First-principles data

## UPtGa in P-62m
r2SCAN meta-GGA results
magnetization M: 0.8 Bohr magnetons per atom
measured: saturation moment per atom = 0.4 μB (Fe2P type, polycrystal, 4.2 K, spontaneous moment)

## ordered Hg0.5Zn0.5O in R-3m
DFT-LDA results
calculated band gap Eg: 0.5 eV

## CaMg6Y2 in P6/mmm, (11-20) surface, 13.5-Å-thick slab
DFT (PBEsol) results
near-Fermi-level density of states (DOS, window half-width ≈ 0.2 eV): 1.040 states/eV per atom

## Ni5As in C2/m, Zn_As center, substituted fraction x = 1/6
N12 results
near-Fermi-level density of states (DOS, window half-width ≈ 0.4 eV): 1.431 states/eV per atom
spin polarization P close to the Fermi level: -7.77 %
cell spin magnetic moment: 2.167 Bohr magnetons
maximum local spin moment: 0.147 Bohr magnetons

## Ni3In in Pm-3m, Ge substituting for In, 25% Ge
r2SCAN meta-GGA results
a-axis length: 3.663 Å
average distance from the dopant site to its 12 nearest neighbors: 2.529 Å
relative change in mean atomic volume: -3.259 %

## Y3Te2S2 in P-1, V_Y^× center (next to 3 S and 3 Te), 35 atoms per supercell, pure elements as reference
r2SCAN meta-GGA results
formation enthalpy: 3.0 eV

## SrCuGaN in P4/nmm, (1 0 0) surface, 7.5-Å-thick slab
HSE06 hybrid DFT results
remark: doubtful
work function φ: 2.7 eV

## KHS in R3m, (11-20) surface, 4.9 Å film
mBEEF results
ionization energy: 5.4 eV

## Cu2SnBi in P-3m1
MACE-MPA-0 (machine-learned potential) results
bulk modulus B0: 64 GPa

## ScAg2ZnF7 in Imm2
TPSSh results
calculated largest eigenvalue gap in the neighborhood of the Fermi level: 3.134 eV
calculated gap between the highest occupied and lowest unoccupied levels: 3.134 eV

## Pt2ZnGe2 in P-3m1, (0001) surface, 10.3-Å-thick slab
r2SCAN meta-GGA results
surface energy per unit area: 0.5 J m-2

## Sc2ZrNiAu2Al3 in Amm2, (010) surface, 6.2 Å film
DFT (PBEsol) results
work function φ: 3.7 eV

## MgInBi in F-43m, (1 1 0) surface, 12.4-Å-thick slab
HSE06 hybrid DFT results
calculated band gap Eg: 0.0 eV

## La2PbSnO6 in R3, N_O center (3-fold site), substituted fraction x = 1/24
DFT (PBEsol) results
ΔE_sub: 4.6 eV

## In6P5As in Pmm2, Zn_In center (site 4 of 4), substituted fraction x = 1/12
MS-PBEl results
calculated largest eigenvalue gap in the neighborhood of the Fermi level: 0.665 eV
calculated gap between the highest occupied and lowest unoccupied levels: 0.000 eV

## CaAuZn3 in Cmcm, (1 1 0) surface, 15.3-Å-thick slab
DFT-LDA results
work function φ: 3.7 eV

## FeN2 in Pnnm, (0 1 0) surface, 11.4-Å-thick slab
r²SCAN+rVV10 results
work function φ: 3.8 eV

## YPdSn in P-62m
r2SCAN meta-GGA results
near-Fermi-level density of states (DOS, window half-width ≈ 0.4 eV): 0.370 states/eV per atom

## Ti5Ru4Rh in P4/mmm
HSE06 hybrid DFT results
calculated band gap Eg: 0.0 eV

## AgNCO in Cmcm, Cr substituting for Ag, 12.5% Cr
DD-r²SCANH results
remark: doubtful
calculated largest eigenvalue gap in the neighborhood of the Fermi level: 1.205 eV
measured: undoped AgNCO (Cmcm): optical gap = 4.0 eV (optical)

## Cs2KInCl6 in Fm-3m, Pb substituting for In, 1 in 4
PET-OMat-S+D3(BJ) (machine-learned potential) results
ΔE_sub: 1.7 eV

## YAuO in P4/nmm, (1 0 0) surface, 3.8-Å-thick slab
DFT (PBEsol) results
surface energy per unit area: 1.0 J m-2

## Sc3NiGa3Ge2 in P-62m, (10-10) surface, 22.9 Å film
DFT-LDA results
work function φ: 3.7 eV

## TiNbVIr in F-43m, (1 1 0) surface, 13.1-Å-thick slab
DFT (PBEsol) results
near-Fermi-level density of states (DOS, window half-width ≈ 0.2 eV): 0.858 states/eV per atom

## Ba3P2S8 in P-3m1
HSE06 hybrid DFT results
calculated band gap Eg: 3.1 eV

## Y3Cu4Zn2 in C2/m
DFT (PBEsol) results
mean atomic volume: 18 Å³ per atom

## NbGeAs in P4/nmm, Ge_i^× center, 24-atom supercell
r²SCAN+D3(BJ) results
near-Fermi-level density of states (DOS, window half-width ≈ 0.4 eV): 0.344 states/eV per atom

## PdAu in C2/m, V_Au^× center, 36-atom supercell
r2SCAN meta-GGA results
mean outward NN displacement Δr around the defect: -0.049 Å
maximum change in position of a host atom: 0.072 Å

## NbMo in Pm-3m, (1 1 0) surface, 11.3-Å-thick slab
r2SCAN meta-GGA results
calculated band gap Eg: 0.0 eV

## CoGa4Al in I4/mcm
HISS+SOC results
near-Fermi-level density of states (DOS, window half-width ≈ 0.4 eV): 0.289 states/eV per atom

## WSi4C5 in R3m
AM05 results
remark: doubtful: it includes the strain energy of another functional's geometry
formation enthalpy: 0.0 eV/atom

## Sc6Sn2Si in P-62m
DFT (PBEsol) results
single-crystal elastic constant C33: 96.80 GPa
single-crystal elastic constant C44: 56.33 GPa
Hill-averaged Poisson ratio: 0.263
polycrystalline longitudinal elastic wave velocity vl: 5.570 km s⁻¹
transverse elastic wave velocity in the polycrystal: 3.159 km s⁻¹
elastic-constant Debye temperature TD: 374.6 K